{"formula": "Pd4 Sn1", "sg": "Cmmm", "xc": "TM", "volume [Å3/atom]": 17}
{"formula": "ZnCdSn2Sb4", "sg": "I-4", "xc": "DFT (PBEsol)", "volume [Å3/atom]": 33}
{"formula": "Au1 Na2 O2 Rb1", "sg": "Pnnm", "measured": "volume = 18.90 Å³/atom (diffraction)", "xc": "HSE06 hybrid DFT", "volume [Å3/atom]": 19}
{"formula": "InGa2TeSe2", "sg": "P3m1", "xc": "HSE06+D3(BJ)", "volume [Å3/atom]": 27}
{"formula": "Al1 Ga1 N2", "sg": "P4/mmm", "case": "external pressure of 3 GPa", "xc": "WC", "volume [Å3/atom]": 9}
{"formula": "At2 H4 Li5 Rb1", "sg": "C222", "xc": "DFT (PBEsol)", "volume [Å3/atom]": 18}
{"formula": "Cd1 Hg1 Te2", "sg": "Pmn21", "case": "external pressure of 1 GPa", "xc": "r2SCAN meta-GGA", "volume [Å3/atom]": 35}
{"formula": "As4 Ga5 Sb1", "sg": "R3m", "case": "external pressure of 6 GPa", "xc": "DFT (PBEsol)", "volume [Å3/atom]": 22}
{"formula": "As4 Ga4 In1 P1", "sg": "R3m", "case": "(0001) in-plane biaxial strain of +0.75%", "xc": "DFT (PBEsol)", "volume [Å3/atom]": 23}
{"formula": "beta-cristobalite SiO2", "sg": "I-42d", "case": "uniaxial strain ε = -2% along [110]", "measured": "unstrained SiO2 (P3121): volume = 12.58 Å³/atom (diffraction)", "xc": "r2SCAN+rVV10", "volume [Å3/atom]": 14}
{"formula": "Pd3Cu2Ge", "sg": "Cmmm", "xc": "r2SCAN meta-GGA", "volume [Å3/atom]": 14}
{"formula": "Nb1 Ta2 W2", "sg": "C2/m", "xc": "HSE06 hybrid DFT", "volume [Å3/atom]": 17}